Computed values

crystal	space group	functional	result	measured
(NF4)(HF2)	I-4m2	BSE on r2SCAN	N K-edge linear dichroism 0.859 Mb; redshift of the first nitrogen K-edge peak from the conduction band onset by the Bethe-Salpeter equation 7.4 eV	-
PbGeO3	R-3, no. 148	a calculation of effective masses (r2SCAN on HSE06's structure, without spin-orbit coupling)	average hole effective mass (r2SCAN) 1.09 m₀; m*_DOS,e 2.61 m₀; lightest principal electron mass 0.83 m₀; electron effective mass in the heaviest direction 0.86 m₀; vertical energy gap from the conduction band edge to the next band up 1.00 eV; hole density-of-states effective mass 1.21 m₀	-
NaVO3	R-3, no. 148	r²SCAN	calculated band-gap energy 2.97 eV	NaVO3 (C2/c): band gap 3.1 eV (powder, 295 K, diffuse reflectance)
ordered BaHf0.5Zr0.5O3	Fm-3m, no. 225	DD-r2SCANH with spin-orbit coupling	DD-r2SCANH minimum direct gap minus fundamental gap 0.00 eV	-
SrLaOs2N4	I4/mmm, no. 139	PBEsol	bulk resistivity at room temperature 9.1 uOhm cm	-
Ba2PtTe	Fm-3m	r²SCAN	mean atomic volume 33.3 Å³ per atom	-
TlBiTi2O6	R3m, no. 160	r²SCAN	mean atomic volume 13.0 Å³ per atom	-
CaZn(SeCN)4	P-1	r²SCAN	mean atomic volume 21.5 Å³ per atom	-
UO3	Pm-3m, no. 221	r2SCAN+rVV10	static dielectric constant κ 21.9	-
Ce4N4Te3	Amm2, no. 38	r²SCAN	mean atomic volume 21.6 Å³ per atom	-
Al2WO6	P312, no. 149	r2SCAN+rVV10	mean atomic volume 9.5 Å³ per atom	-
Bi2TeI	R-3m, no. 166	r2SCAN+rVV10	E_form -0.30 eV per atom	-
KLi3TiSe4	R3m, no. 160	HSE06	calculated minimum vertical gap between the valence and conduction bands 3.51 eV	-
Y2Rh3Ga	R-3m	r²SCAN	E_form -0.90 eV per atom	-
Ge2TeI2	R-3m	optB86b-vdW	magnetic moment per atom 0.00 μB/atom	-
KSbO2	C2/c, no. 15	a calculation of effective masses (r2SCAN on HSE06's structure, without spin-orbit coupling)	lowest hole effective mass in any crystal direction 0.97 m₀; effective hole mass m_h* along the direction of largest mass 11.09 m₀; vertical energy spacing from the valence band edge to the next band below 1.29 eV; smallest splitting between the lowest and next conduction bands near the conduction band minimum 1.55 eV; smallest separation ΔE_min to the next band for near-edge hole states 1.01 eV; energy of the lowest opposite-spin conduction state above the conduction band minimum 0.00 eV	-
CaPd2Si2	I4/mmm, no. 139	r²SCAN	magnetic moment per atom 0.00 μB/atom	-
CdSeO4	Pmn21, no. 31	at 0 K, r2SCAN+rVV10	largest clamped electro-optic coefficient 1.80 pm/V; maximum clamped electro-optic figure of merit n³r 10.9 pm/V; clamped n³r/ε in the optimal direction (ε parallel to the applied field) 1.32 pm/V	-
TiSnO4	I-4m2	r2SCAN+rVV10	calculated band-gap energy 2.78 eV	-
dolomite-type BaTi(BO3)2	-	r2SCAN+rVV10	density ρ 4.24 g/cm3; energy relative to competing phases 7 meV per atom; E_coh 6.78 eV per atom	-
PbBiO2Cl	Cmcm, no. 63	r²SCAN	density ρ 8.13 g/cm3; energy relative to competing phases -65 meV per atom; E_coh 3.85 eV per atom	density 8.16 g/cm³ (perite)
hexagonal perovskite BaNiO3	-	r²SCAN	electronic contribution to the dielectric constant 5.56; lowest optical phonon frequency at Γ 32 cm⁻¹; highest phonon frequency at Γ with the non-analytical term correction 660 cm⁻¹	-
NbRuAs	F-43m, no. 216	r²SCAN	magnetic moment per atom 0.00 μB/atom	-
Cs2Se2O5	C2/c, no. 15	HSE06	calculated minimum vertical gap between the valence and conduction bands 5.02 eV	-